Simulation summary

Q: What does hybrid DFT (HSE06) give for Cs<sub>2</sub>LaNaP<sub>2</sub> (P4<sub>2</sub>/nmc, no. 137)?
A: The computed band gap E<sub>g</sub> is 2.10 eV.

Q: What does DFT (PBE) give for Sr2ZnBi2 (Ibam)?
A: The V/N is 34.4 Å^3/atom.

Q: What does DFT (PBEsol) give for AgCrO<sub>2</sub> (C2/m, no. 12)?
A: The E<sub>form</sub> is -1.35 eV/atom.

Task: estimate the r2SCAN+U result for LiNiO<sub>6</sub>Pt<sub>2</sub> (C2/m, no. 12).
Answer: V/N 11.5 Å^3/atom

Task: estimate the DFT (r2SCAN) result for AsAuBa<sub>2</sub> (Amm2, no. 38).
Answer: E<sub>form</sub> -1.08 eV/atom

Q: What does DFT (r2SCAN) give for WMnFeB2 (Imm2)?
A: The V/N is 9.8 Å^3/atom.

Q: What does DFT (r2SCAN) give for EuSbO2I (Cmcm)?
A: The net spin moment is 1.40 μ_B/atom.

Q: What does r2SCAN+rVV10 give for Cs2AgF4 (Cmce)?
A: The crystallographic density D<sub>x</sub> is 5.17 g cm⁻³, the E<sub>compound</sub> − E<sub>competing</sub> phases is -5 meV per atom and the energy of cohesion is 3.55 eV/atom.

Q: What does r2SCAN+rVV10 give for CuMn<sub>3</sub>RbTe<sub>4</sub> (Imm2, no. 44)?
A: The E<sub>form</sub> is -0.59 eV/atom.

Task: estimate the DFT (r2SCAN) result for Be<sub>3</sub>Ge<sub>4</sub>Sc<sub>4</sub> (R3m, no. 160).
Answer: energy of cohesion 4.56 eV/atom and density of states at the Fermi energy 0.417 per eV per atom

Q: What does DFT (r2SCAN) give for HfNi<sub>4</sub>Si<sub>2</sub> (P4<sub>2</sub>/mnm, no. 136)?
A: The V/N is 12.3 Å^3/atom.

Q: What does r2SCAN+rVV10 give for Ag<sub>3</sub>CsS<sub>4</sub>Ti (P-43m, no. 215)?
A: The net spin moment is 0.00 μ_B/atom.

Q: What does DFT (r2SCAN) give for InPt (P6<sub>3</sub>/mmc, no. 194)?
A: The crystallographic density D<sub>x</sub> is 12.66 g cm⁻³, the E<sub>compound</sub> − E<sub>competing</sub> phases is -34 meV per atom, the energy of cohesion is 4.67 eV/atom and the density of states at the Fermi energy is 0.30 per eV per atom.

Q: What does DFT (r2SCAN) give for TiV2B2C (Cmmm)?
A: The crystallographic density D<sub>x</sub> is 5.38 g cm⁻³, the E<sub>compound</sub> − E<sub>competing</sub> phases is 29 meV per atom, the energy of cohesion is 6.58 eV/atom and the density of states at the Fermi energy is 0.40 per eV per atom.

Task: estimate the G0W0 with spin-orbit coupling result for double perovskite BiCs<sub>2</sub>F<sub>6</sub>K.
Answer: computed band gap E<sub>g</sub> 7.27 eV

Q: What does DFT (r2SCAN) give for Rb2BaSn6 (P-31m)?
A: The E<sub>form</sub> is -0.36 eV/atom.

Task: estimate the r2SCANh result for β-GaLiO<sub>2</sub>.
Answer: computed lowest direct bandgap 4.90 eV, crystallographic density D<sub>x</sub> 4.24 g cm⁻³ and E<sub>compound</sub> − E<sub>competing</sub> phases -87 meV per atom
Experimentally, it has a band gap of 5.2 eV and a density of 4.187 g/cm³ (orthorhombic, point group mm2, single crystal).

Q: What does hybrid DFT (HSE06) give for I<sub>4</sub>SiSr<sub>4</sub> (C2/m, no. 12)?
A: The computed lowest direct bandgap is 1.03 eV.

Task: estimate the r2SCAN+U result for double perovskite Ca<sub>2</sub>FeO<sub>6</sub>Ta.
Answer: crystallographic density D<sub>x</sub> 5.86 g cm⁻³ and E<sub>compound</sub> − E<sub>competing</sub> phases -22 meV per atom

Q: What does r2SCAN+rVV10 give for Ba2InSbSe5 (Cmc21)?
A: The V/N is 29.9 Å^3/atom.
Measurements on it find a volume of 29.56 Å³/atom (153 K, diffraction).

Q: What does DFT (PBE) give for Rb2NaCoO4 (I-42m)?
A: The crystallographic density D<sub>x</sub> is 3.24 g cm⁻³ and the energy of cohesion is 3.64 eV/atom.

Q: What does DFT (r2SCAN) give for TaMnSi (P-62m)?
A: The crystallographic density D<sub>x</sub> is 10.40 g cm⁻³, the E<sub>compound</sub> − E<sub>competing</sub> phases is 24 meV per atom, the energy of cohesion is 5.84 eV/atom and the density of states at the Fermi energy is 0.50 per eV per atom.

Task: estimate the DFT (PBE) result for Cl<sub>6</sub>Cs<sub>2</sub>NaY (Fm-3m, no. 225).
Answer: E<sub>form</sub> -2.20 eV/atom
In the lab, Cl6Cs2NaY (Fm-3m) shows a formation enthalpy of -2400 kJ/mol (ideal cryolite (elpasolite), cubic, single crystal, 298 K, solution calorimetry with thermochemical cycle).

Q: What does DFT (r2SCAN) give for GaH<sub>4</sub>K (Cmcm, no. 63)?
A: The H Bader charge is -0.48 e.

Task: estimate the hybrid DFT (HSE06) result for FeLi<sub>2</sub>NiO<sub>4</sub> (P2/m, no. 10).
Answer: net spin moment 0.00 μ_B/atom

Task: estimate the r2SCAN+rVV10 result for K<sub>2</sub>O<sub>2</sub>Rh (Immm, no. 71).
Answer: crystallographic density D<sub>x</sub> 4.42 g cm⁻³, E<sub>compound</sub> − E<sub>competing</sub> phases 45 meV per atom, energy of cohesion 3.85 eV/atom and density of states at the Fermi energy 0.27 per eV per atom

Q: What does r2SCAN+rVV10 give for CsI<sub>3</sub>Sn (C2/m, no. 12)?
A: The crystallographic density D<sub>x</sub> is 4.51 g cm⁻³, the E<sub>compound</sub> − E<sub>competing</sub> phases is 59 meV per atom and the energy of cohesion is 2.73 eV/atom.

Q: What does DFT (PBE) give for Co<sub>4</sub>MnSc (F-43m, no. 216)?
A: The E<sub>form</sub> is -0.18 eV/atom.

Q: What does DFT (r2SCAN) give for MgSb<sub>2</sub>Sr (Imm2, no. 44)?
A: The crystallographic density D<sub>x</sub> is 4.86 g cm⁻³, the E<sub>compound</sub> − E<sub>competing</sub> phases is 25 meV per atom, the energy of cohesion is 3.02 eV/atom and the density of states at the Fermi energy is 0.047 per eV per atom.

Q: What does HSE06+D3 give for SnP2Se3S3 (R3)?
A: The V/N is 23.1 Å^3/atom.

Task: estimate the DFT (r2SCAN) result for KLiPt (P63/mmc).
Answer: E<sub>form</sub> -0.12 eV/atom

Task: estimate the r2SCAN+U+rVV10 result for ClMn (R-3m, no. 166).
Answer: net spin moment 0.00 μ_B/atom